Calculated properties

Crystal, Symmetry, Theory, Calculated energy gap [eV], experiment
In6AsP5, P31m, HSE, 1.30, -
SiP, P-3m1, r²SCAN+rVV10, 0.67, SiP (Cmc21): band gap = 1.71 eV